DFT results

BaZnF4 [Cmc21] | DFT (PBE) | elastic constant C33: 74.3 GPa | elastic constant C44: 15.2 GPa | elastic constant C66: 25.1 GPa
PbO [P4/nmm] | hybrid DFT (HSE06) | lattice constant a: 3.980 Å | lattice constant c: 5.628 Å; vs experimental value: a = 3.973, c = 5.019 Å (litharge (tetragonal, B10))
Ni3Ti-type Pd₃Ti | vdW-DF3-opt2 | formation energy: -0.67 eV/atom; vs experimental value: formation enthalpy = -260 kJ/mol (powder, direct synthesis calorimetry)
rutile FeF₂ | r²SCAN-L | volume: 12.1 Å³/atom; vs experimental value: volume = 12.17 Å³/atom (diffraction)
rock-salt CaO [Fm-3m] | revPBE+D3 | formation energy: -3.07 eV/atom; vs experimental value: formation enthalpy = -635 kJ/mol (298 K, Kubaschewski thermochemical tables)
zinc blende GaP [F4̄3m] | r²SCAN0 | TO phonon at Γ: 371 cm⁻¹; vs experimental value: zone-centre TO phonon = 366.3 cm⁻¹
C15 Fe₂Gd | BEEF-vdW | lattice constant a: 7.402 Å; vs experimental value: a = 7.4 Å (X-ray diffraction)
ZB GaAs | OFR2 (remark: without LO-TO splitting) | highest zone-center phonon frequency: 266 cm-1; vs experimental value: highest zone-centre phonon = 268.2 cm⁻¹ (far-infrared ellipsometry)
fcc Ca [Fm3̄m] | r²SCAN+D4 | elastic constant C33: 24.5 GPa | elastic constant C44: 16.4 GPa | elastic constant C66: 16.4 GPa; vs experimental value: C44 = 14 GPa (single crystal)
SrN₆ [Fddd] | hybrid DFT (HSE06) | calculated least direct gap: 5.00 eV
eulytite (Bi₄Si₃O₁₂) | MS2 | formation energy: -2.02 eV/atom
brucite MgO₂H₂ | HSEsol (remark: the highest of several in any direction) | LO phonon at Γ: 3888 cm⁻¹